{"formula": "2H-Si", "case": "(0001) in-plane biaxial strain of +2.4%", "measured": "unstrained Si (4-layer polytype, P63/mmc): band gap 1.2 eV (optical transmission)", "xc": "PBEsol", "calculated energy band gap [eV]": 0.3}
{"formula": "Al3PSb2", "sg": "P3m1", "xc": "PBE", "remark": "doubtful: the gap is so narrow that the bands may be crossed or inverted", "calculated energy band gap [eV]": 0.1}
{"formula": "InGa3SeS3", "sg": "P3m1", "case": "-0.8% biaxial strain in the (0001) plane", "xc": "HSE06@PBE", "calculated energy band gap [eV]": 2.1}
{"formula": "3C-SiC", "sg": "F-43m", "measured": "band gap 2.39 eV (3C)", "xc": "GW (G0W0@PBE)", "calculated energy band gap [eV]": 2.2}
{"formula": "Ga1 Sb1 Te3", "sg": "Immm", "xc": "LDA", "calculated energy band gap [eV]": 0.0}
{"formula": "O4 Si1 Sn1", "sg": "Cmmm", "case": "uniaxial [001] strain of +0.5%", "xc": "HSE06@PBE", "calculated energy band gap [eV]": 3.6}
{"formula": "Pt1 S2 Se2 Sn1", "case": "nanosheet", "xc": "r2SCAN", "calculated energy band gap [eV]": 1.0}
{"formula": "O4 Ta1 Y1", "sg": "P-4m2", "case": "at a pressure of 6 GPa", "measured": "O4 Ta1 Y1 (phase not stated) at ambient pressure: optical gap 5.2 eV (luminescence excitation spectrum)", "xc": "PBEsol", "calculated energy band gap [eV]": 2.3}
{"formula": "Zr2SiGe", "sg": "C2/m", "xc": "r2SCAN", "calculated energy band gap [eV]": 0.0}
{"formula": "MoO₃-II", "measured": "MoO3 (Pnma): optical gap 3.05 eV (approximate)", "xc": "r2SCAN+rVV10", "calculated energy band gap [eV]": 2.3}
{"formula": "Hf1 O2", "sg": "Pca2₁", "measured": "Hf1 O2 (phase not stated): band gap 5.6 eV (approximate, gate dielectric)", "xc": "PBE+U", "calculated energy band gap [eV]": 4.3}
{"formula": "Hf1 O4 Sn1", "sg": "Pnc2", "xc": "HSE06@PBE", "calculated energy band gap [eV]": 4.8}
{"formula": "Mn1 O6 Pb2 Ti1", "sg": "P4/mmm", "case": "(001) in-plane biaxial strain of -1%", "xc": "PBE", "calculated energy band gap [eV]": 0.0}
{"formula": "Al2 Ga1 N3", "sg": "P3m1", "case": "uniaxial [0001] strain of +1%", "measured": "Al2 Ga1 N3 (alloy, P63mc): band gap 4.87 eV (film, optical transmittance and reflectance)", "xc": "HSE06@PBE", "calculated energy band gap [eV]": 4.2}
{"formula": "Ca3SnSe4", "sg": "Pmmm", "xc": "HSE06@PBE", "calculated energy band gap [eV]": 1.6}
{"formula": "PbSi3C4", "sg": "P3m1", "xc": "GW (G0W0@PBE)", "calculated energy band gap [eV]": 1.3}
{"formula": "Ge3 N8 Si3", "sg": "Pm", "case": "(010) in-plane biaxial strain of +1.5%", "xc": "PBE", "calculated energy band gap [eV]": 2.9}
{"formula": "Ba1 Cs2 I6 Sn1", "sg": "P4/m", "case": "+1% (001) biaxial strain, out-of-plane dimension fixed", "xc": "HSE06@PBE", "calculated energy band gap [eV]": 2.2}
{"formula": "Ba1 S1", "sg": "P6₃/mmc", "case": "uniaxial [1-100] strain of +0.8%", "measured": "unstrained Ba1 S1 (Fm-3m): band gap 4.0 eV", "xc": "HSE06@PBE", "calculated energy band gap [eV]": 3.3}
{"formula": "Bi1 Na1 O3", "sg": "R-3c", "measured": "Bi1 Na1 O3 (R-3): optical gap 2.6 eV (at an unstated temperature)", "xc": "HSE06@PBE", "calculated energy band gap [eV]": 1.3}
{"formula": "C1 N3 Nb3 Ta1", "sg": "R3m", "xc": "PBE", "calculated energy band gap [eV]": 0.0}
{"formula": "As1 Cd2 P3 Sn2", "sg": "Pc", "xc": "HSE03", "calculated energy band gap [eV]": 0.3}
{"formula": "Al1 N1", "sg": "F-43m", "measured": "band gap 5.34 eV (zincblende)", "xc": "PBE0", "calculated energy band gap [eV]": 5.3}
{"formula": "zinc-blende InAs", "sg": "F-43m", "case": "+2.25% shear strain between [001] and [110]", "measured": "unstrained InAs (cubic, F-43m): band gap 0.35 eV (293 K)", "xc": "PBE+D3(BJ)", "calculated energy band gap [eV]": 0.0}